DFT results

At the GGA-PBEsol level, ST12 carbon shows a longitudinal speed of sound in a polycrystal of 17.39 km/s, a transverse speed of sound in a polycrystal of 11.81 km/s and an elastic Debye temperature of 2165 K. Measurements on C (cubic, Fd-3m) find a transverse speed of sound of 12.31 km/s (298 K, quasi-isotropic). Measurements on C (diamond, Fd-3m) find a longitudinal speed of sound of 17.5 km/s and a Debye temperature of 1860 K (approximate).
At the GGA-PBEsol level, γ′-Ni3Ti shows a longitudinal speed of sound in a polycrystal of 6.658 km/s, a transverse speed of sound in a polycrystal of 3.658 km/s and an elastic Debye temperature of 541.3 K.
At the MACE-MPA-0 (machine-learned potential) level, rock-salt ScN (Fm-3m) (on the lattice of HfN) shows a longitudinal speed of sound in a polycrystal of 9.675 km/s, a transverse speed of sound in a polycrystal of 6.152 km/s and an elastic Debye temperature of 888.4 K. Measurements on unstrained ScN (Fm-3m) find a Debye temperature of 721 K.
According to MACE-MPA-0 (machine-learned potential), B2 TiCo (Pm-3m) has a longitudinal speed of sound in a polycrystal of 5.713 km/s, a transverse speed of sound in a polycrystal of 2.495 km/s and an elastic Debye temperature of 354.3 K. In experiments on TiCo (Pm-3m), the Debye temperature is 400 K (from elastic constants, quoted from Siethoff).
At the GGA-PBEsol level, ZnO (R-3m) (on the lattice of NiO) shows a longitudinal speed of sound in a polycrystal of 7.446 km/s, a transverse speed of sound in a polycrystal of 3.515 km/s and an elastic Debye temperature of 571.7 K. As measured, unstrained ZnO (P63mc) has a Debye temperature of 440 K (calorimetric, adiabatic calorimetry below 20 K). As measured, unstrained ZnO (wurtzite, P63mc) has a transverse speed of sound of 2945 m/s. As measured, unstrained ZnO (zincite, P63mc) has a longitudinal speed of sound of 6.4 km/s.
According to PET-OMat-S (machine-learned potential), antiperovskite GaMn3C has a longitudinal speed of sound in a polycrystal of 5.966 km/s, a transverse speed of sound in a polycrystal of 3.322 km/s and an elastic Debye temperature of 495.3 K.
At the MACE-MPA-0+D3(BJ) (machine-learned potential) level, SnSiO4 (F-43m) shows a longitudinal speed of sound in a polycrystal of 7.284 km/s, a transverse speed of sound in a polycrystal of 3.104 km/s and an elastic Debye temperature of 368.5 K.
At the GGA-PBEsol level, Ga4N3P (P-43m) (in the unit cell of Al4N3P) shows a longitudinal speed of sound in a polycrystal of 7.119 km/s, a transverse speed of sound in a polycrystal of 3.729 km/s and an elastic Debye temperature of 533.5 K.
At the SevenNet-0 (machine-learned potential) level, B2 MgAg (Pm-3m) shows a longitudinal speed of sound in a polycrystal of 3.567 km/s, a transverse speed of sound in a polycrystal of 1.422 km/s and an elastic Debye temperature of 180.9 K.
At the MACE-MPA-0 (machine-learned potential) level, Pb4Se3S (Pm-3m) shows a longitudinal speed of sound in a polycrystal of 3.118 km/s, a transverse speed of sound in a polycrystal of 1.701 km/s and an elastic Debye temperature of 182.7 K.
According to MACE-MPA-0 (machine-learned potential), Ba2AlTaO6 (barium aluminum tantalate) (Fm-3m) has a longitudinal speed of sound in a polycrystal of 6.214 km/s, a transverse speed of sound in a polycrystal of 3.560 km/s and an elastic Debye temperature of 500.3 K.
According to SevenNet-l3i5 (machine-learned potential), L12 FePd3 (Pm-3m) has a longitudinal speed of sound in a polycrystal of 5.161 km/s, a transverse speed of sound in a polycrystal of 2.584 km/s and an elastic Debye temperature of 351.5 K.
At the PET-OMat-S (machine-learned potential) level, B20 PtAl (P213) shows a longitudinal speed of sound in a polycrystal of 4.757 km/s, a transverse speed of sound in a polycrystal of 2.433 km/s and an elastic Debye temperature of 330.3 K.
According to MACE-MPA-0 (machine-learned potential), HfSiO4 (F-43m) has a longitudinal speed of sound in a polycrystal of 6.467 km/s, a transverse speed of sound in a polycrystal of 2.527 km/s and an elastic Debye temperature of 298.2 K.
At the GGA-PBEsol level, PdAu3 (Pm-3m) (in the unit cell of Au3Cu) shows a longitudinal speed of sound in a polycrystal of 3.914 km/s, a transverse speed of sound in a polycrystal of 1.504 km/s and an elastic Debye temperature of 201.7 K.
According to MACE-MPA-0+D3(BJ) (machine-learned potential), Ga4ZnCdO8 (F-43m) has a longitudinal speed of sound in a polycrystal of 6.282 km/s, a transverse speed of sound in a polycrystal of 3.112 km/s and an elastic Debye temperature of 465.6 K.